formula & space group & case & functional & remark & result & experimental value \\
\hline
Hg1 Te3 Zn2 & No. 9 & - & the study of doping limits (r2SCAN+rVV10, against HSE06's band edges) & - & CBM energy minus n-type Fermi-level pinning energy 0.318 eV; E_pin(p-type) − E_VBM -0.45 eV & - \\
Ir1 S1 Zr3 & No. 63 & - & r²SCAN & - & D_calc 8.37 g cm⁻³; energy relative to competing phases 10 meV/atom; cohesion energy 6.62 eV per atom; density of states at the Fermi level 0.39 per eV per atom & - \\
monazite-type lanthanum arsenate & No. 14 & - & r2SCAN+rVV10 & - & D_calc 5.61 g cm⁻³; cohesion energy 5.75 eV per atom & - \\
NdZrIr & P4/nmm & - & r²SCAN & 4f moments left out & magnetization M 0.00 μB per atom & - \\
In2Te2S & Imm2 & (100) surface & r²SCAN & - & γ_surf 0.33 J/m2 & - \\
Al1 Fe1 O5 Ti1(110) & No. 36 & - & r²SCAN & - & r2SCAN molecular adsorption energy of CH4 -0.13 eV & - \\
Nd1 Ni2 Sb2 & No. 139 & - & r²SCAN & 4f moments left out & magnetization M 0.00 μB per atom & - \\
Zr4Ni2N & Fd-3m & - & r²SCAN & - & elastic shear modulus 75 GPa; Young's modulus E 193 GPa & - \\
ZrV2O7 & Pa-3 & - & G0W0 from r2SCAN (with r2SCAN's spin-orbit coupling added) & - & calculated Eg^dir (G0W0+SOC) 4.68 eV; calculated Eg,dir − Eg (G0W0+SOC) 0.03 eV & - \\
Cu16Cd7SnSi8Se24S8 & Cm & (110) surface & r²SCAN & may be polar & γ_surf 0.50 J/m2 & - \\
Y3Cu2Ga9 & Immm & (011) surface & r²SCAN & - & γ_surf 1.04 J/m2 & - \\
Ba1 Ga2 S6 Si1 & No. 1 & - & HSE06+D3 & - & calculated smallest direct band-gap energy Eg,dir 3.79 eV; calculated Eg (with SOC) 3.64 eV; D_calc 3.77 g cm⁻³; energy relative to competing phases -22 meV/atom & Ba1 Ga2 S6 Si1 (alloy, R3): band gap 3.75 eV; Ba1 Ga2 S6 Si1 (trigonal, R3): band gap 3.75 eV, density 3.622 g/cm³ (calculated from lattice parameters, X-ray) \\
CsCl-type PrMg & - & - & r²SCAN & - & energy cost of the most favourable interchange of two atoms of different species 1.08 eV & - \\
monazite samarium phosphate & - & - & r²SCAN & - & K0 132 GPa & bulk modulus 127 GPa (polycrystal) \\
Hg6 Tl1 & No. 148 & - & r2SCAN+rVV10 & - & average volume per atom 25.8 Å³/atom & - \\
Ga1 Ni2 Sc1 & No. 194 & - & r²SCAN & - & rms electron velocity at the Fermi level 4.19 10⁵ m/s; Drude plasma frequency for E ∥ a 5.24 eV; ωp (E ∥ b) 5.24 eV; plasma frequency ωp along c 3.98 eV & - \\
Ca1 Cu3 Pd2 & No. 191 & - & RPBE & - & RPBE adsorption energy of C 2.89 eV & - \\
Li1 Y3 Zn2 & No. 164 & - & r²SCAN & - & calculated bandgap 0.00 eV & - \\
NaFeF3 & Pnma & - & r2SCAN+U & - & maximum local magnetic moment 3.44 Bohr magnetons; μ_0M_s 0.00 T; energy of the lowest non-ferromagnetic order relative to the ferromagnetic state -26 meV per magnetic atom & ordered moment 4.25 μB (for Fe, at 2 K, by neutron diffraction, on a powder) \\
Ag2 B1 Ga1 Se4 & No. 82 & - & r2SCAN+rVV10 & - & formation enthalpy -0.32 eV per atom & - \\
Ba7 Mn1 Nb4 O24 V4 & No. 5 & - & HSE & - & D_calc 6.27 g cm⁻³; energy relative to competing phases 39 meV/atom & - \\
Ho1 K1 Te4(001) & No. 125 & atoms: as cut & r2SCAN+rVV10 & 4f levels left out & ionisation potential from a semi-local functional 0.90 eV; electron affinity (semilocal DFT) 0.60 eV & - \\
Ba3 Ni1 O4(0001) & No. 167 & - & r2SCAN+rVV10 & may be polar & γ_surf 0.90 J/m2 & - \\
RhSnS & P21/c & neutral Sn vacancy & r2SCAN+rVV10 & - & net magnetic moment of the vacancy supercell relative to the pristine supercell 0.05 Bohr magnetons & - \\
Cs1 O6 Te2(10-11) & No. 166 & - & r²SCAN & may be polar & γ_surf 0.96 J/m2 & - \\
Cu3InO6 & Cmmm & - & r²SCAN & - & D_calc 6.43 g cm⁻³; energy relative to competing phases 40 meV/atom; cohesion energy 4.00 eV per atom & - \\
cesium osmiamate & No. 62 & - & r²SCAN & - & formation enthalpy -1.08 eV per atom & - \\
Ca1 O3 & No. 41 & - & r²SCAN & - & magnetization M 0.00 μB per atom & - \\
KV2Te3 & R-3m & - & r2SCAN+rVV10 & the magnetic order is undecided & magnetization M 0.83 μB per atom & - \\
Cr2Rh2N & R-3m & (0001) surface & r²SCAN & on (0001), next to Rh & kinetic barrier to dissociation of surface-bound H2 with the r2SCAN meta-GGA 0.14 eV; energy of dissociatively adsorbed H2 with adjacent fragments, using the r²SCAN functional -0.93 eV; ETS for H2 dissociation in r2SCAN -0.12 eV & - \\
As1 Ir1 Te1 & No. 198 & - & DD-r2SCANH with spin-orbit coupling & - & offset of the lowest direct gap above the band gap computed with DD-r²SCANH 0.54 eV & - \\
F5 Fe1 Na2(100) & No. 15 & - & r²SCAN & - & ionization potential (IP) 6.72 eV & - \\